Within WC, Al3In3P2As3Sb (Pmm2) is found to have a calculated band-gap energy of 0.44 eV.
Within GGA-PBEsol, the (010) surface of Ti4TaRu (C2/m) (6.7 Å film) is found to have a calculated band-gap energy of 0.00 eV.
Within r²SCAN, an ordered In₀.₄Ga₀.₆Sb(100) slab (I4̄m2) (8.9-Å-thick slab) is found to have a surface energy per unit area of 0.49 J m⁻².
Within r²SCAN, Co₂Y₇Te₂ (Imm2) is found to have a D(E) averaged from about 0.4 eV below to about 0.4 eV above E_F of 0.854 states/eV per atom.
Experiment gives bulk GdNbO4 (monoclinic fergusonite, C2/c) a band gap of 4.93 eV (powder, UV-vis diffuse reflectance). Within HSE03, a gadolinium niobate(001) slab (P2/c) (10.6-Å-thick slab) is found to have a calculated band-gap energy of 4.80 eV.
Within HSE, the (010) surface of Al5NP3As (Imm2) (3.8 Å film) is found to have an E_vac − E_CBM of 3.70 eV.
Within GGA-PBEsol, a ZnCu₂GeS₂Se₂(110) slab (Pmn2₁) (10.0-Å-thick slab) is found to have a surface energy per unit area of 0.30 J m⁻².
Within r²SCAN, Ga_In in InAg₃ (I4/mmm) (with 20% gallium) is found to have a mean distance between the dopant and its 12 nearest neighbours of 2.911 angstrom and a volume change per atom of -1.363 %.
Within r²SCAN+SOC, ordered Zr₀.₅Ti₁.₅N (Amm2) is found to have a formation energy from the elements of -1.41 eV atom⁻¹.
Within GGA-PBEsol, Mn substituting for Co in ScCoTiSi2 (C2/m) (1 in 6) is found to have a ΔE_sub of 0.75 eV.
Within GGA-PBEsol, Nb substituting for Zr in Zr3Au3Cu2 (P-62m) (1 in 9) is found to have a D(E) averaged from about 0.4 eV below to about 0.4 eV above E_F of 0.852 states/eV per atom.
Within SevenNet-0 (machine-learned potential), Ni₆Rh₅Co₃Pt₂ (Fmm2) is found to have a Hill-averaged shear modulus G_H of 66.72 GPa, an aggregate Young's modulus Y (VRH) of 181.7 GPa, a highest Γ-point phonon frequency of the simulation cell of 259.4 cm⁻¹, an energy relative to the composition-weighted average of PtCo₄Ni₃ and PtRh₄Ni₃ in their Pmm2 forms of 8.194 meV per atom, a Poisson's ratio ν_H in the Hill approximation of 0.362 and a longitudinal wave speed c_L in a polycrystal of 5.126 km/s.
Mo₈V (I4/mmm) was studied in TM, where its D(E) averaged from about 0.2 eV below to about 0.2 eV above E_F equals 0.550 states/eV per atom.
an α-TeVO₄(001) slab (12.1-Å-thick slab) was studied in HSE12, where its ionization potential (IP) equals 7.11 eV.
Within r²SCAN+SOC, Re_V in CV₂ (P3̄m1) (on 1 of 18 sublattice sites) is found to have a D(E) averaged from about 0.4 eV below to about 0.4 eV above E_F of 0.511 states/eV per atom.
PtTa (Pmma) was studied in GGA-PBEsol, where its elastic-constant Debye temperature T_D equals 342.1 K.